1. Zr$_{2}$N$_{2}$O (#36), using the Ti$_{2}$N$_{2}$O cell parameters: GW (G0W0 from HSE06) calculated band gap 1.92 eV
2. Cr3Ir (Pm-3n), +1.5% biaxial strain in the (001) plane: DFT (r2SCAN) calculated band gap 0.00 eV; vs expt.: unstrained Cr3Ir (Pm-3n): band gap = 0 eV (a metal, no gap)
3. Mn$_{3}$Pd (#139), using the Mn$_{3}$Co cell parameters: vdW-DF2 calculated band gap 0.00 eV
4. Hf$_{4}$NbGa$_{3}$ (#139): DFT (PBEsol) calculated band gap 0.00 eV
5. Ta$_{3}$Pd (#65), pressurized to 8 GPa: DFT (LDA) calculated band gap 0.00 eV
6. NaCl-type yttrium monotelluride: DFT (LDA) calculated band gap 0.00 eV; vs expt.: band gap = 0 eV (a metal, no gap)
7. IrRuZnGa (#216), (110) biaxial strain, ε = -2%: DFT (r2SCAN) calculated band gap 0.00 eV
8. Cd$_{6}$InSb (#139): hybrid DFT (HSE06) calculated band gap 0.00 eV
9. Hf$_{6}$MnAs$_{2}$ (#189): mBEEF calculated band gap 0.00 eV
10. NbSeS (#164), P$\bar{3}$m1 site ordering, fraction of unlike pairs = 25%: rSCAN calculated band gap 0.00 eV
11. L21 TaCo$_{2}$Al: hybrid DFT (HSE06) calculated band gap 0.00 eV
12. SnSiC$_{2}$ (#25): optB88-vdW calculated band gap 0.00 eV
13. WMo$_{2}$S$_{2}$Se$_{4}$ (#8), -3.6% (001) biaxial strain, out-of-plane dimension fixed: r²SCAN+D3(BJ) calculated band gap 0.94 eV
14. monoclinic Ga2S3 (Cc), +3.6% biaxial strain in the (001) plane, other dimensions held: DFT (r2SCAN) calculated band gap 2.21 eV; vs expt.: unstrained Ga2S3 (monoclinic, Cc): band gap = 3.05 eV (single crystal, 300 K, thermoreflectance)
15. hafnium germanate (HfGeO$_{4}$) (#88): hybrid DFT (HSE06) calculated band gap 6.18 eV
16. Na$_{3}$ScCl$_{6}$ (#146): r²SCAN0 calculated band gap 6.90 eV
17. Hg$_{6}$S$_{4}$SeTe (#156), -2% axial strain in the [11$\bar{2}$0] direction: PBE0 (remark: doubtful) calculated band gap 0.75 eV
18. Al$_{8}$N$_{2}$P$_{4}$SbAs (#42), +1.5% axial strain in the [001] direction: hybrid DFT (HSE06) calculated band gap 0.65 eV
19. IrAg$_{7}$ (#225), pressurized to 9 GPa: LDA (VWN) calculated band gap 0.00 eV
20. RuAgF$_{6}$ (#148), -2.4% axial strain in the [0001] direction: hybrid DFT (HSE06) calculated band gap 2.41 eV
21. carbon diselenide (CSe$_{2}$) (#136): r²SCAN+rVV10 calculated band gap 2.40 eV
22. VNO$_{2}$F$_{6}$ (#65), pressurized to 0.5 GPa: HSE06+D3 calculated band gap 5.11 eV
23. Hg$_{4}$Zn$_{4}$Se$_{7}$Te (#156): r²SCAN0 calculated band gap 0.63 eV
24. Rb$_{3}$NbO$_{4}$ (#121): DD-r²SCANH calculated band gap 6.74 eV
25. rhombohedral LiNO3 (lithium nitrate) (No. 167), uniaxially strained by +1% along [1-100]: HSE06@PBE calculated band gap 5.23 eV
26. Zr$_{3}$B$_{4}$ (#71): DFT (r2SCAN) calculated band gap 0.00 eV
27. Sc$_{2}$PSe (#59), +1.5% (001) biaxial strain, out-of-plane dimension fixed: optPBE-vdW calculated band gap 0.00 eV
28. Y$_{2}$ZnSnO$_{6}$ (#12): hybrid DFT (HSE06) calculated band gap 4.26 eV
29. BaP2O4H4 (Ccce), +0.5% uniaxial strain along [001]: DD-r²SCANH calculated band gap 8.32 eV
30. Nb2Co3Ir (R-3m): MS-B86bl calculated band gap 0.00 eV
31. antiperovskite Sc3InN (Pm-3m), at 6 GPa: DFT (LDA) calculated band gap 0.00 eV
32. IrPtAg$_{2}$Al$_{4}$ (#99), -1.5% axial strain in the [100] direction: hybrid DFT (HSE06) calculated band gap 0.00 eV